Calculated properties

DFT-PBEsol gives Li_Zn (site 3 of 3) in MgZn3S3Te in Pm (doped with 4.17% lithium) a calculated widest DOS gap near the Fermi level EF of 1.093 eV and a calculated HOMO-LUMO gap of 0.000 eV. HSE06+D3 predicts that a two-dimensional crystal of HfZr3S8 in R-3m (3 layers thick) has a valence band maximum below the vacuum level of 7.04 eV. LAK predicts that a two-dimensional crystal of HfSnSSe3 has an electron affinity of 5.21 eV. DFT (LDA) gives Ca2In2S5 in P-3m1 (remark: doubtful: it includes the strain energy of another functional's geometry) a ΔHf of -1.43 eV per atom. DFT-r2SCAN gives FeRh2In (1 1 0) in Fm-3m (6.5 Å thin film) a surface energy of 1.66 J/m^2. DFT-PBEsol gives Sr substituting for Ba in BaZnIn4 in P21/m (1 in 4) a substitution energy of 0.19 eV. r²SCAN+SOC predicts that Sc3Au2Cu (1 0 1) in P4/mmm (12.6 Å thin film) (remark: doubtful: it includes the strain energy of another functional's geometry) has a surface energy of 1.56 J/m^2. rVV10 predicts that GaB3N2P2 in Cm has a near-Fermi-level density of states (DOS, window half-width ≈ 0.4 eV) of 0.110 states/eV per atom. DFT (LDA) predicts that NaSi3Ge3 in Cmc21 has a ΔHf of 0.02 eV per atom. DFT-r2SCAN gives Zr_Pt (site 1 of 3) in PtS in P42/m (1 in every 16 substituted) a lattice parameter a of 6.491 angstrom, a lattice constant c of 6.631 angstrom, an average distance from the dopant site to its 4 nearest neighbors of 2.565 angstrom and a change in average atomic volume of 1.494 %. DFT-HSE06 gives TaW4Mo4 (1 0 0) in I4/mmm (18.9 Å thin film) (remark: doubtful: it includes the strain energy of another functional's geometry) a surface energy of 4.12 J/m^2. DFT-PBEsol predicts that a (11-20)-oriented film of ScPdSi (ca. 11 Å thick, in the ordered crystal's own setting) has a calculated band-gap energy of 0.00 eV. DFT-PBEsol gives W_V in zircon-type GdVO4 (doped with 25% tungsten) a lattice parameter a of 7.220 angstrom, a lattice constant c of 6.387 angstrom, an average distance from the dopant site to its 4 nearest neighbors of 1.797 angstrom and a change in average atomic volume of 2.243 %. HSE06+D3 gives a two-dimensional crystal of InGaSe2 in Imm2 (2 layers thick) an energy of cleavage of 0.19 J/m^2. DFT-r2SCAN predicts that the (110) surface of MoCu in P4/mmm (7.2 Å film) has a calculated band-gap energy of 0.00 eV. r²SCAN-L gives neutral U_Ni (6-fold site) in AuBe5-type UNi5 (24-atom simulation cell, Ni-rich chemical potentials) (remark: doubtful: it includes the strain energy of another functional's geometry) a defect formation enthalpy ΔHf of 3.34 eV. r²SCAN+rVV10 predicts that Sr2PdGa10 (1 0 1) in I4/mmm (4.3 Å thin film) (remark: doubtful: it includes the strain energy of another functional's geometry) has a surface energy of 1.04 J/m^2. r²SCAN+rVV10 gives neutral V_S (site 1 of 2) in NbMo3S2Se6 in P3m1 (36-atom host supercell, chemical potentials taken from the elemental phases) a defect formation enthalpy ΔHf of 3.59 eV. PBEsol+DMFT predicts that SrLa3Ti4O12 in Pmm2 has a maximum PM-phase persistent d-shell moment of 0.318 Bohr magnetons and a max. instantaneous d moment of 1.317 Bohr magnetons. DFT-PBEsol gives TiNbAl in P63/mmc a volume of 16.3 Å³/atom. DFT-PBEsol predicts that the (010) surface of TiAg2Cu3Al4 in Cm (6.2 Å film) has a near-Fermi-level density of states (DOS, window half-width ≈ 0.2 eV) of 0.476 states/eV per atom. DFT-r2SCAN gives the (100) surface of Cs2MoOF5 in I4mm (12.9 Å film) a net magnetization of 0.11 μB per atom. DFT-r2SCAN predicts that Mg4IrPtSi2 in P-6m2 has a calculated band-gap energy of 0.00 eV. SCAN gives Se_I in NaICl2 in P63/mmc (1 in every 8 substituted) a calculated widest DOS gap near the Fermi level EF of 0.803 eV and a calculated HOMO-LUMO gap of 0.000 eV. DFT-HSE06 gives Ca substituting for K in KTaO3 in C2/c (1 in 8) a substitution energy of -0.89 eV. DFT-r2SCAN gives Sr4Mg5La (1 1 0) in P4/mmm (5.7 Å thin film) a WF of 2.78 eV. HSE12 predicts that Na_Al in θ-Al2Cu in I4/mcm (doped with 25% sodium) has a near-Fermi-level density of states (DOS, window half-width ≈ 0.4 eV) of 0.267 states/eV per atom. DFT-r2SCAN predicts that Ti_Zr (8-fold site) in Zr3GeO8 in I-42m (1 in every 12 substituted) has a lattice parameter a of 5.003 angstrom, a lattice constant c of 10.40 angstrom, an average distance from the dopant site to its 8 nearest neighbors of 2.133 angstrom and a change in average atomic volume of -1.356 %. DFT-r2SCAN predicts that Au7Ag2 (0001) in P-31m (14.2 Å thin film) has a near-Fermi-level density of states (DOS, window half-width ≈ 0.2 eV) of 0.272 states/eV per atom. M06 gives Zn3STeSe in Cc a calculated band-gap energy of 2.73 eV. vdW-DF3-opt2 gives Ir substituting for Ti in 1T-TiTe2 in P-3m1 (1 in 9) a near-Fermi-level density of states (DOS, window half-width ≈ 0.4 eV) of 0.474 states/eV per atom. In the lab, Mo2Se3Te (alloy, P63/mmc) shows an optical gap of 1.42 eV (1 layer, photoluminescence peak). OFR2 predicts that a sheet of Mo2Se3Te in C2/m (1 layer) has a calculated Eg (direct) of 1.455 eV.